| compound | symmetry | case | expt. | theory | remark | result |
|---|---|---|---|---|---|---|
| Cu2AlBS4 | I-4, tetragonal | - | - | DFT (PBEsol) | without LO-TO splitting | ω_max(Γ) 619 cm⁻¹ |
| KInH2F4 | I422, tetragonal | - | - | vdW-DF2 | - | hole eff. mass (directional harmonic avg.) 0.962 m_e; modulus of rigidity (Hill average) 11.09 GPa; Hill-averaged Young's modulus 29.75 GPa; stiffness matrix element C11 46.43 GPa; stiffness matrix element C12 26.87 GPa |
| K2TiH5 | P4/mmm, tetragonal | - | - | mBEEF | doubtful: it includes the strain energy of another functional's geometry | enthalpy of formation -0.20 eV atom⁻¹ |
| MgNiCuZn | F-43m | at 7.5 GPa | - | hybrid DFT (HSE06) | - | V/N 12.5 Å3/atom |
| HfTa2Mo | P4/mmm, tetragonal | - | - | hybrid DFT (HSE06) | doubtful: it includes the strain energy of another functional's geometry | enthalpy of formation -0.01 eV atom⁻¹ |
| MgGeP2 | I-42d, tetragonal | -1% (100) biaxial strain | - | SevenNet-0 (machine-learned potential) | - | V/N 22.4 Å3/atom |
| ScAgO2 | P63/mmc | +1% biaxial strain in the (0001) plane | - | DFT (PBEsol) | - | V/N 13.7 Å3/atom |
| AlN | - | +0.5% [0001] uniaxial strain | unstrained AlN (wurtzite, P63mc): band gap 6.09 eV (single crystal, 10 K, spectroscopic ellipsometry and photoluminescence) | hybrid DFT (HSE06) | - | computed band gap Eg 5.63 eV |
| Cd2Zn2TeS3 | Cm | - | - | hybrid DFT (HSE06) | - | computed lowest direct band-gap energy E_dir 1.274 eV |
| NaLiZnGeSe4 | Pc | - | - | DFT (r2SCAN) | - | lowest zone-center optical phonon frequency (negative if imaginary) 39.35 cm⁻¹; mean electronic dielectric constant ε∞ 5.079; orientationally averaged refractive index in the long-wavelength limit 2.254 |
| HgGaAlSe4 | I-4 | - | - | PET-OMAD-S+D3(BJ) (machine-learned potential) | - | compression modulus 41 GPa |
| HfScTi2P2 | P4mm, tetragonal | - | - | r²SCAN+SOC | - | V/N 16.2 Å3/atom |
| HfTaNb2Ge2 | I4mm, tetragonal | - | - | DFT (r2SCAN) | - | lowest zone-center optical phonon frequency (negative if imaginary) 78.93 cm⁻¹ |
| ZnTe | - | shear strain of +3% between the [001] and [110] directions | unstrained ZnTe (F-43m): band gap 2.26 eV (298 K) | PBEsol+U | - | computed band gap Eg 1.19 eV |
| C15 TaCr2 | - | +2.25% (111) biaxial strain | - | hybrid DFT (HSE06) | - | computed band gap Eg 0.00 eV |
| LiZrPtTl | F-43m, cubic | - | - | DFT (PBEsol) | - | computed band gap Eg 1.05 eV |